First-principles data

| Formula | Space group | Theory | Volume [Å³ per atom] | measured |
|---|---|---|---|---|
| InMoO₄ | C2/m, No. 12 | r²SCAN+rVV10 | 12 | - |
| Na4SiO4 | P-1 | r²SCAN | 13 | volume 12.71 Å³/atom (diffraction) |
| Ba₂SnSi₂O₈ | P4bm, No. 100 | r²SCAN | 15 | - |
| SrNiBN | P4/nmm, No. 129 | r²SCAN | 13 | - |
| K14Cd9Tl21 | P-62m | r²SCAN | 34 | - |
| orthorhombic LaScO₃ | - | r²SCAN | 13 | volume 13.31 Å³/atom (diffraction) |
| NbS₂ | R3m, No. 160 | r²SCAN | 20 | - |
| Fe₄ZnB₄ | P4̄m2, No. 115 | r²SCAN | 9 | - |
| GaTeCl | Cmc2₁, No. 36 | r²SCAN+rVV10 | 29 | GaTeCl (Pnnm): volume 28.80 Å³/atom (diffraction) |
| CsRu₂Sb₂ | I4/mmm, No. 139 | r²SCAN | 28 | - |
| La₂Mg₃P₄ | P6₃/mmc, No. 194 | r²SCAN | 25 | - |
| LiLa₂N₄(N₃) | P1̄, No. 2 | PBE | 15 | - |